Computed values

## CsNdO2 [R-3m], 4 GPa
vdW-DF2 results
atomic volume: 20.4 Å^3/atom
experiment: CsNdO2 (P63/mmc) at ambient pressure: volume 20.03 Å³/atom (diffraction)

## La4Hf [R-3m], at 2 GPa
DFT (r2SCAN) results
atomic volume: 30.7 Å^3/atom

## Mg8Cu2AlZn [P422]
DFT (LDA) results
atomic volume: 18.5 Å^3/atom

## Mg4AuGa [I422]
PET-OMat-S (machine-learned potential) results
atomic volume: 20.5 Å^3/atom

## LaAu2Cu2 [I4/mmm]
hybrid DFT (HSE06) results
atomic volume: 20.2 Å^3/atom

## AuZn [Pnma]
MACE-MPA-0 (machine-learned potential) results
atomic volume: 17.5 Å^3/atom
experiment: AuZn (Pm-3m): volume 15.58 Å³/atom (diffraction)

## LaCoAl5 [P4/mmm]
DFT (r2SCAN) results
atomic volume: 18.5 Å^3/atom

## Ba2PdGe [R3m]
PET-OMat-S (machine-learned potential) results
atomic volume: 40.7 Å^3/atom

## GaTeCl [P21/m]
PET-OMat-S+D3(BJ) (machine-learned potential) results
atomic volume: 29.1 Å^3/atom
experiment: GaTeCl (Pnnm): volume 28.80 Å³/atom (diffraction)

## BaAg2SiS3Se [Cm]
DFT (PBEsol) results
atomic volume: 22.9 Å^3/atom

## C3S2 [Cmce], 2 GPa
DFT (LDA) results
atomic volume: 16.0 Å^3/atom

## wurtzite AlSb [P63mc]
DFT (LDA) results
atomic volume: 28.4 Å^3/atom
experiment: AlSb (F-43m): volume 28.86 Å³/atom (diffraction)

## rock-salt ZnO [Fm-3m], -1% strain applied along the [111] axis
r2SCAN+D4 results
atomic volume: 9.6 Å^3/atom
experiment: unstrained ZnO (P63mc): volume 11.80 Å³/atom (diffraction)

## Y6Zn4GaSn [C2/m]
DFT (PBEsol) results
atomic volume: 22.5 Å^3/atom

## Mg3ZnO4 [R-3m]
DFT (PBEsol) results
atomic volume: 9.4 Å^3/atom

## HfTiSi [P4/nmm], +1.6% strain applied along the [110] axis
r2SCAN+SOC results
atomic volume: 17.2 Å^3/atom

## Sr2SeTe [R-3m]
SG4 results
atomic volume: 32.9 Å^3/atom

## Fr2Tl2I3Br [Pm], +2% strain applied along the [001] axis
rVV10 results
atomic volume: 48.7 Å^3/atom

## Rb2ThAu2Se4 [C2/m]
DFT (PBEsol) results
atomic volume: 27.7 Å^3/atom

## InGa [P4/mmm]
DFT (LDA) results
atomic volume: 20.8 Å^3/atom

## TiMo7 [P4/mmm], ε_biax = -1% in the (001) plane
DFT (PBEsol) results
atomic volume: 15.1 Å^3/atom

## Pd3Zn [Pm-3m], ε_biax = -1.5% in the (001) plane
hybrid DFT (HSE06) results
atomic volume: 14.7 Å^3/atom

## ZrGe2O6 [P-31m]
MACE-MPA-0 (machine-learned potential) results
atomic volume: 10.9 Å^3/atom

## LaFBr2 [P63/mmc]
DFT (LDA) results
atomic volume: 25.0 Å^3/atom